Formula & Symmetry & System & Theory & Mean atomic volume [Å^3/atom] & experiment \\
\hline
indium gallium arsenide In4GaAs5 & Imm2, #44 & - & SOGGA11 & 28 & - \\
PtS & P42/mmc & -0.5% uniaxial strain along [100] & revTPSS & 19 & unstrained PtS (P42/mmc): volume = 18.36 Å³/atom (diffraction) \\
LiTaF6 & Fm-3m & - & r²SCAN+SOC & 15 & - \\
Y4Te3SeS3 & C2 & - & MACE-MPA-0 (machine-learned potential) & 29 & - \\
LiHSe & Cc, #9 & +0.8% strain applied along the [001] axis & DFT-PBEsol & 18 & - \\
MoW2N3 & R32 & - & r²SCAN-L & 10 & - \\
In5AlAs3P3 & P3m1, #156 & - & r²SCAN+rVV10 & 26 & - \\
MgHfZrZn & P4mm & - & PET-OMat-S (machine-learned potential) & 20 & - \\
Ga4TeSe2S & Cm, #8 & - & r²SCAN+D3(BJ) & 25 & - \\
In2AlP2As & P3m1, #156 & +1% biaxial strain parallel to (0001) & DFT-PBEsol & 25 & - \\
Sn3Ge4C & P3m1, #156 & - & HSE03 & 24 & - \\
silver gallium aluminum selenide Ag2GaAlSe4 & I-42m, #121 & - & optPBE-vdW & 26 & - \\
Co-Ni compound CoNi3 & R-3m, #166 & - & DFT-r2SCAN & 11 & - \\
strontium nickel phosphide SrNiP & P-6m2, #187 & - & rMS-RPBEl & 20 & - \\
gold indium bismuth antimonide Au2In2BiSb & P-4m2, #115 & +3% biaxial strain parallel to (001) & DFT-PBEsol & 26 & - \\
AlTaO4 & F-43m & - & DFT-HSE06 & 24 & AlTaO4 (C2/m): volume = 11.73 Å³/atom (diffraction) \\
Ti3MoSi2Ge2 & Pmm2 & - & PET-OMAD-S (machine-learned potential) & 15 & - \\
LaNiGe2Sn & I4mm, #107 & - & DFT (LDA) & 19 & - \\
trigonal silver fulminate (AgNCO) & - & - & PET-OMat-S+D3(BJ) (machine-learned potential) & 17 & volume = 16.27 Å³/atom (diffraction) \\
B6As & R-3m, #166 & - & PET-OMAD-S (machine-learned potential) & 9 & - \\
V-Cr-Ni compound VCrNi8 & P4/m, #83 & - & DFT-PBEsol & 11 & - \\
Rh-Pt-Ni-Al compound Rh2PtNiAl4 & R-3m, #166 & - & PET-OMat-S (machine-learned potential) & 14 & - \\
Ba3V2O8 & R-3m & - & DFT-HSE06 & 16 & volume = 15.79 Å³/atom (diffraction) \\
Ta-Ga compound TaGa & Cmmm, #65 & - & DFT (LDA) & 16 & - \\